Computed values

| Crystal | Space group | Case | Method | Remark | Calculated min. direct gap [eV] | measured |
|---|---|---|---|---|---|---|
| copper scandium selenide CuScSe<sub>2</sub> | I-42d | (110) surface, 8.0 Å film | r²SCAN | - | 1.131 | - |
| GaAlAs2 | P3m1 | (11-20) surface, 10.0 Å film | GGA-PBE | - | 1.541 | - |
| zirconium tin sulfide ZrSnS<sub>4</sub> | P2/m | 2D slab, 1 layer | HSE06 | - | 1.808 | - |
| In<sub>2</sub>SeS | R3m | - | HSE06@PBE | - | 0.938 | - |
| HfTiO4 | P21/m | (010) surface, 7.7 Å film | HSEsol | - | 5.458 | - |
| aluminum nitride | - | film with its surfaces parallel to the (0001) planes, about 15 Å thick, with Ga for the outermost Al | GGA-PBEsol | - | 2.409 | - |
| Sn<sub>2</sub>SeTe | C2/m | - | HSE06@PBE | - | 0.575 | - |
| (10-10) alpha-gallium fluoride surface | - | 5.7 Å film | GGA-PBE | - | 3.776 | bulk GaF3 (R-3c): band gap = 9.8 eV |
| orthorhombic tridymite (silica) | C222<sub>1</sub> | - | revPBE+D3(BJ) | - | 5.851 | SiO2 (P42/mnm): optical gap = 8.75 eV (single crystal, 290 K, optical absorption threshold) |
| Hf<sub>3</sub>SeS<sub>5</sub> | P31m | - | HSE06 | - | 2.313 | Hf3SeS5 (alloy, P-3m1): band gap = 1.73 eV (300 K, optical absorption edge) |
| rocksalt potassium fluoride | - | - | HSE06@PBE | - | 8.422 | band gap = 10.7 eV (rocksalt) |
| (110) cubic indium nitride surface | - | 5.4 Å film | HSE06 | - | 1.450 | bulk InN (zincblende, F-43m): band gap = 0.61 eV (direct) |
| MoSeTe | R3m | sheet, 2 layers | LDA | - | 0.767 | - |
| InSb<sub>3</sub>Te<sub>6</sub> | Cm | 2D slab, 2 layers | LDA | - | 0.469 | - |
| GaAlN2 | P3m1 | (11-20) surface, 9.4 Å film | HSE06 | - | 3.614 | - |
| magnesium cadmium oxide MgCd<sub>3</sub>O<sub>4</sub> | Amm2 | (010) surface, 8.7 Å film | r2SCAN+D3(BJ) | doubtful: the gap is so narrow that the bands may be crossed or inverted | 0.024 | - |